Simulation summary

## S5 Zr2 in R-3m
r²SCAN+rVV10 results
cell volume per atom: 23.7 Å³ per atom

## Rh2 Sb1 Te6 in Pnnm
r²SCAN+rVV10 results
cell volume per atom: 26.1 Å³ per atom

## As2 Bi4 Se3 in P-3m1
r²SCAN+D4 results
cell volume per atom: 28.2 Å³ per atom

## As4 Cd1 Ge1 In2 in I-4
r²SCAN+rVV10 results
cell volume per atom: 26.5 Å³ per atom

## H2 I1 Li6 Sb1 in Fm-3m
r²SCAN+rVV10 results
cell volume per atom: 15.0 Å³ per atom

## Ni1 O6 Si1 Y2 in C2/m
r²SCAN+U results
cell volume per atom: 10.3 Å³ per atom

## YAu3P2 in Cm
r²SCAN+rVV10 results
cell volume per atom: 21.7 Å³ per atom

## Al2 B4 Cr1 Mn3 in Pmm2
GGA-PBEsol results
cell volume per atom: 8.9 Å³ per atom

## Cu3 Nb2 O8 in P-1
r²SCAN+U results
cell volume per atom: 11.5 Å³ per atom

## Ag5 Al1 S4 in P-42_1c
r²SCAN+rVV10 results
cell volume per atom: 19.5 Å³ per atom

## AlBO3 in C2/c
r²SCAN results
cell volume per atom: 7.5 Å³ per atom
measured: AlBO3 (R-3c): volume 7.91 Å³/atom (diffraction)

## Al1 B1 Hf1 O5 in C2/m
r²SCAN results
cell volume per atom: 9.7 Å³ per atom

## Br16 Cd9 in R-3
r²SCAN+rVV10 results
cell volume per atom: 27.6 Å³ per atom

## C1 Mn3 Ti3 in Fd-3m, without spin polarization
r²SCAN results
cell volume per atom: 12.2 Å³ per atom

## F8 Pd1 Zr1 in Cccm
r²SCAN+rVV10 results
cell volume per atom: 15.3 Å³ per atom

## Co1 Cu1 Ni2 in Fm-3m
r²SCAN results
cell volume per atom: 11.0 Å³ per atom